DFT (r2SCAN) run on Pd3Sn2Ge [P21/c] finished: enthalpy of formation = -0.45 eV atom⁻¹
r2SCAN+rVV10 run on Cs3Bi2Ta3O12 [R-3m] finished: enthalpy of formation = -2.45 eV atom⁻¹
DFT (r2SCAN) run on Cu5SeS2 [Cmc21] finished: enthalpy of formation = -0.21 eV atom⁻¹
r2SCAN+rVV10 run on La4RhTe3 [Pm-3m] finished: enthalpy of formation = -1.41 eV atom⁻¹
DFT (r2SCAN) run on Mg2S2Cl3 [C2] finished: enthalpy of formation = -1.55 eV atom⁻¹
DFT (r2SCAN) run on Nb3MoMnBeSi2 [C2/m] finished: enthalpy of formation = -0.48 eV atom⁻¹
DFT (r2SCAN) run on BiAlO4 [I41md] finished: enthalpy of formation = -1.84 eV atom⁻¹
DFT (r2SCAN) run on Zr3Au4Sn4 [Immm] finished: enthalpy of formation = -0.29 eV atom⁻¹
r2SCAN+rVV10 run on K13Sc24S40 [R-3m] finished: enthalpy of formation = -2.08 eV atom⁻¹
DFT (r2SCAN) run on BaFeO4 [Pnma] finished: enthalpy of formation = -1.90 eV atom⁻¹
DFT (r2SCAN) run on MoPt2-type VPt2 [Immm] finished: enthalpy of formation = -0.61 eV atom⁻¹ [measured: formation enthalpy -111.6 kJ/mol (direct synthesis calorimetry at 1473 K)]
DFT (r2SCAN) run on Li3Ru2IrAl6 [P-3m1] finished: enthalpy of formation = -0.60 eV atom⁻¹
DFT (r2SCAN) run on Th5Pd2Au [I4/mcm] finished: enthalpy of formation = -0.50 eV atom⁻¹
DFT (r2SCAN) run on Li3Ca3Y3Mg17Zn3H [R3m], NM calculation finished: enthalpy of formation = -0.14 eV atom⁻¹
DFT (r2SCAN) run on K2TeO4 [Pnma] finished: enthalpy of formation = -1.51 eV atom⁻¹
r2SCANh run on K12Ti12PoS29 [P1] finished: enthalpy of formation = -1.55 eV atom⁻¹